DFT results

rhombohedral GaY₃O₆ [R3, No. 146]
functional: PBE0@PBE
calculated band gap: 6.5 eV
experiment: GaY3O6 (Cmc21): band gap = 5.49 eV (powder, UV-visible absorption)

orthorhombic AuBiO₃ [Ama2, No. 40], (010)-oriented surface, thickness t = 6.6 Å
functional: GGA-PBEsol
calculated band gap: 1.1 eV

rhombohedral ordered Al₁.₅Ga₀.₅O₃ [R3, No. 146]
functional: HSE06@PBE
calculated band gap: 6.7 eV
experiment: Al1.5Ga0.5O3 (alloy, R-3c): band gap = 7.88 eV (film, XPS energy-loss onset)

rhombohedral Nb₂Zr₂Sr₂BaO₁₂ [R3m, No. 160]
functional: GGA-PBE
calculated band gap: 2.2 eV

LiAlS2 [P3m1]
functional: GGA-PBE
calculated band gap: 1.4 eV

orthorhombic CrNa₄SO₈ [Amm2, No. 38]
functional: HSEsol
calculated band gap: 4.2 eV

hexagonal Ir₆YLuB₄ [P6/mmm, No. 191]
functional: revPBE
calculated band gap: 0.0 eV

rhombohedral SnTi₃O₈ [R3̄, No. 148]
functional: HSE03
calculated band gap: 2.8 eV

tetragonal HfSiO₄ (hafnium silicate) [P4̄2₁m, No. 113], (100)-oriented surface, thickness t = 4.5 Å
functional: HSE
calculated band gap: 6.8 eV
experiment: bulk HfSiO4 (amorphous): band gap = 6.0 eV

trigonal SnO₂ (tin dioxide) [P3₁21, No. 152]
functional: HSE06@PBE
calculated band gap: 3.3 eV
experiment: SnO2 (tetragonal, P42/mnm): band gap = 3.6 eV

InAs (indium arsenide), (110) film, ~9 Å thick, outermost As replaced by P
functional: HSE06@PBE
calculated band gap: 1.4 eV

rhombohedral WSSe [R3m, No. 160], sheet, layer count 2
functional: HSE06@PBE
calculated band gap: 1.6 eV
experiment: WSSe (R3m): optical gap = 1.84 eV (film, 1 layer, photoluminescence band centre)

monoclinic ordered Hf₀.₅Zr₀.₅O₂ [Pc, No. 7]
functional: PBEsol0
calculated band gap: 6.1 eV

AlAs (aluminum arsenide)
functional: HSE06@PBE
calculated band gap: 2.1 eV
experiment: band gap = 2.2 eV (298 K)

t-hafnium oxide
functional: HSE06@PBE
calculated band gap: 6.5 eV
experiment: HfO2 (phase not stated): band gap = 5.55 eV

trigonal Al₃Cu₂Ni [P3̄m1, No. 164], (101̄0)-oriented surface, thickness t = 10.7 Å
functional: GGA-PBE
calculated band gap: 0.0 eV

monoclinic Ge₂BiSbTe₅ [Cm, No. 8], (010)-oriented surface, thickness t = 6.2 Å
functional: GGA-PBE
calculated band gap: 0.8 eV

WNbTe₂S₂, sheet
functional: PW91
calculated band gap: 0.0 eV

NiRh3Cu2Al2 [Fmm2]
functional: GGA-PBEsol
calculated band gap: 0.0 eV

Ag₂Y₃, (100) film, ~8 Å thick, outermost Ag replaced by Li
functional: DFT-LDA
calculated band gap: 0.0 eV

orthorhombic ordered Sc₀.₂₅In₀.₅Al₀.₂₅N [Pmm2, No. 25]
functional: GGA-PBE
calculated band gap: 0.8 eV

tetragonal Sn₄PdFe [I422, No. 97]
functional: GGA-PBE
calculated band gap: 0.0 eV

Ni3Ga [Pm-3m], (111) surface, 8.1 Å film
functional: PBE+D2
calculated band gap: 0.0 eV
experiment: bulk Ni3Ga (Cu3Au type, Pm-3m): band gap = 0 eV (a metal, no gap)

mohite (dicopper tin trisulfide), (010)-oriented surface, thickness t = 17.1 Å
functional: HSE
calculated band gap: 0.9 eV